Computed values

In experiments on unstrained CaMoO4 (I41/a), the band gap is 4.76 eV (single crystal, optical absorption edge).
Task: estimate the ωB97X result for scheelite-type CaMoO4 (I41/a) (+2.25% shear strain between [110] and [001]).
Answer: theoretical band gap E<sub>g</sub> 10.2 eV

Q: What does LDA give for AuO<sub>8</sub>P<sub>3</sub> (#12)?
A: The heat of formation is -1.9 eV per atom.